PET-OMat-S (machine-learned potential) predicts that Sn3N4 (P31c) has a mean atomic volume of 17.4 Å^3/atom.

GGA-PBEsol predicts that W3Re (Pm-3n) has a mean atomic volume of 15.6 Å^3/atom.

EAM (force field) gives CoAgCu (P3m1) (biaxially strained by -1.5% in the (0001) plane) a mean atomic volume of 13.5 Å^3/atom.

Experimentally, unstrained SiO2 (P41212) has a volume of 14.36 Å³/atom (301 K, diffraction). non-SCC DFTB (tight binding) predicts that α-cristobalite SiO2 (+1% [110] uniaxial strain) has a mean atomic volume of 13.7 Å^3/atom.

GGA-PBE gives Sb4GaVO10 (Cm) (biaxially strained by -0.8% in the (001) plane) a mean atomic volume of 15.2 Å^3/atom.

PET-OMAD-S (machine-learned potential) gives ordered Ga1.5Al0.5O3 (R3) a mean atomic volume of 9.4 Å^3/atom.

rigid-ion Morse (force field) predicts that ordered Mg0.375Zn0.625O (Cm) (biaxially strained by -2.25% in the (100) plane) has a mean atomic volume of 11.6 Å^3/atom.

Measurements on SnO (P4/nmm) find a volume of 17.46 Å³/atom (diffraction). PBE+D3 predicts that alpha-SnO (P4/nmm) has a mean atomic volume of 18.4 Å^3/atom.